First-principles data

* La2Zr2O7 in Fd-3m: HSE06 HSE06 bulk modulus 172 GPa, shear modulus (HSE06) 92 GPa, HSE06 Young's modulus 234 GPa [experimental value: bulk modulus 171 GPa (pyrochlore, 298 K, value for fully dense material, ultrasonic pulse-echo), shear modulus 94.2 GPa (pyrochlore, ceramic, 298 K, fully dense value, ultrasonic pulse-echo), Young's modulus 236.2 GPa (polycrystal, 95.5% dense, pulse-echo)]
* ordered ZnTe$_{0.2}$Se$_{0.8}$ in R3m: r2SCAN calculated smallest valence-to-conduction band separation at the same k-point 0.96 eV